Calculated properties

With PBE, we obtain for iron palladium (FePd) [R-3m, No. 166] (antiferromagnetic order between adjacent (10-11) planes) a magnetization M of 0.00 μ_B/atom. In experiments on FePd (disordered fcc, Fm-3m), the saturation moment per atom is 1.5 μB (298 K, atomically disordered).
With PBE, we obtain for rutile titanium(IV) oxide (-2.4% axial strain in the [001] direction) (remark: without LO-TO splitting) a maximum zone-center phonon frequency (no LO-TO splitting) of 774 1/cm. Experimentally, unstrained TiO2 (rutile, P42/mnm) has a highest zone-centre phonon of 826 cm⁻¹ (Raman-active B2g mode).
Calculations on SiCO4 [P63mc] with PBEsol yield an average volume per atom of 13.5 A^3/atom.
With PBE, we obtain for NaLaSn2O6 [Fm-3m, No. 225] (at 5 gigapascals) an average volume per atom of 13.1 A^3/atom.
With PET-OMat-S (machine-learned potential), we obtain for LaTiO2S [P4/mmm] an average volume per atom of 15.4 A^3/atom.
With PBEsol, we obtain for CsCl-type MgRh a heat of formation of -0.39 eV/atom.
With PET-MAD-S 1.6+D3(BJ) (machine-learned potential), we obtain for ordered Ga0.5Al0.5N [P3m1, No. 156] a K_0 of 198 GPa.
With PBEsol, we obtain for β-elemental tin (-1.6% axial strain in the [110] direction) an average volume per atom of 27.2 A^3/atom. Experiment gives unstrained Sn (I41/amd) a volume of 27.06 Å³/atom (298 K, diffraction).